First-principles data

ordered Ga₀.₅Al₀.₅N (P4̄m2), at 2.5 GPa by r2SCAN → lowest optical phonon at the zone centre (negative if imaginary) 158.6 cm⁻¹, mean lattice thermal conductivity at 300 K 122.0 W/(m K), lattice thermal conductivity across the c axis at 300 K 142.1 W/(m K), lattice thermal conductivity along the c axis at 300 K 81.75 W/(m K), mean lattice thermal conductivity at 300 K with a single isotope of each element 132.4 W/(m K)
chalcopyrite silver aluminium diselenide, at 1.5 GPa by MACE-MPA-0 (machine-learned potential) → volume 24.7 Å³ per atom; vs experimental value: AgAlSe2 (I-42d) at ambient pressure: volume 23.83 Å³/atom (diffraction)
ordered Ga₀.₈Al₀.₂N (I4̄) by r2SCAN → lowest optical phonon at the zone centre (negative if imaginary) 198.3 cm⁻¹, mean lattice thermal conductivity at 300 K 114.2 W/(m K), lattice thermal conductivity across the c axis at 300 K 117.0 W/(m K), lattice thermal conductivity along the c axis at 300 K 108.7 W/(m K), mean lattice thermal conductivity at 300 K with a single isotope of each element 122.7 W/(m K)
β-NaFeO2-type magnesium silicon nitride, uniaxial strain ∥ [100]: +1.2% by r2SCAN → energy relative to the unstrained cell 1.237 meV/atom, uniaxial stress, positive in tension 3.139 GPa